DFT results

## Cs2BaCd2Se4 [C2/m]
r2SCAN meta-GGA results
theoretical minimum vertical band gap: 1.935 eV

## cubic AuSrBaAs [F-43m]
DD-r²SCANH results
theoretical minimum vertical band gap: 1.296 eV

## CaMgF4 [I41/a]
HSE06 hybrid DFT results
theoretical minimum vertical band gap: 9.371 eV

## tetragonal PbMgC4N4S4 [I-4], on the lattice of MgHgC4N4S4
GW (G0W0@HSE06) results
theoretical minimum vertical band gap: 4.482 eV

## rhombohedral Mg2STe [R3m], +4.5% shear strain between [1-100] and [0001]
r2SCAN meta-GGA results
theoretical minimum vertical band gap: 2.058 eV

## tetragonal magnesium indium sulfide (MgIn2S4) [I-42m]
DFT (PBEsol) results
theoretical minimum vertical band gap: 1.640 eV

## CsVCl6 [R-3]
WC results
theoretical minimum vertical band gap: 1.032 eV

## tetragonal sodium sulphide (Na2S) [P4_2/mnm]
DD-r²SCANH results
theoretical minimum vertical band gap: 3.956 eV

## rhombohedral Zn4CdS4Te [R3m], on the lattice of MgZn4S4Te
DFT-LDA results
remark: doubtful: the gap is so narrow that the bands may be crossed or inverted
theoretical minimum vertical band gap: 0.017 eV

## rhombohedral Hg4CdTe5 [R3m]
HISS results
theoretical minimum vertical band gap: 0.478 eV
harmonic mean of the directional hole effective masses: 0.085 m0
experimental value: Hg4CdTe5 (alloy, F-43m): hole mass = 0.7 m_e (heavy holes, analysis of Hall coefficient and conductivity); Hg0.8Cd0.2Te (alloy, F-43m): band gap = 0.16 eV (298 K, optical absorption)

## monoclinic Al2Ga2P3Sb [C2], on the lattice of Ga2Al2As3Sb
r2SCAN meta-GGA results
theoretical minimum vertical band gap: 1.371 eV

## Ruddlesden-Popper Ba2SnO4 [I4/mmm], +2% uniaxial strain along [110], other dimensions held
r²SCANh+SOC results
theoretical minimum vertical band gap: 4.425 eV

## tetragonal KFr2SbH2F4 [I4/mmm]
DD-r²SCANH+SOC results
theoretical minimum vertical band gap: 4.255 eV

## rhombohedral PtBa2Se [R-3m]
r2SCAN meta-GGA results
theoretical minimum vertical band gap: 1.906 eV

## Na2SrPbI6 [R3]
r²SCAN+D3(BJ) results
theoretical minimum vertical band gap: 3.810 eV

## spinel cadmium indate, -1% biaxial strain in the (110) plane
HSE06 hybrid DFT results
theoretical minimum vertical band gap: 2.659 eV

## wurtzite MgSe [P63mc], +0.75% biaxial strain in the (11-20) plane
HSE06 hybrid DFT results
theoretical minimum vertical band gap: 3.632 eV
experimental value: unstrained MgSe (zinc blende, F-43m): band gap = 4.05 eV (300 K)

## hexagonal RbBrF2 [P6_3/mmc], -2% biaxial strain in the (0001) plane
DFT-LDA results
theoretical minimum vertical band gap: 2.634 eV

## trigonal Ga4P3As [P3m1]
HSE06 hybrid DFT results
theoretical minimum vertical band gap: 1.754 eV

## orthorhombic CdSiAsP [I2_12_12_1]
r²SCAN+rVV10 results
theoretical minimum vertical band gap: 1.457 eV

## monoclinic Zn2K3RbAs2H2 [Pm]
HSE06 hybrid DFT results
theoretical minimum vertical band gap: 2.495 eV

## tetragonal PbNaTeF [P4/nmm], at 6 GPa
TASK results
theoretical minimum vertical band gap: 2.464 eV

## hexagonal AuLiSi2 [P-6m2]
HSE06 hybrid DFT results
theoretical minimum vertical band gap: 0.877 eV

## rhombohedral Sc2SbAsO6 [R3m]
r2SCAN meta-GGA results
theoretical minimum vertical band gap: 4.439 eV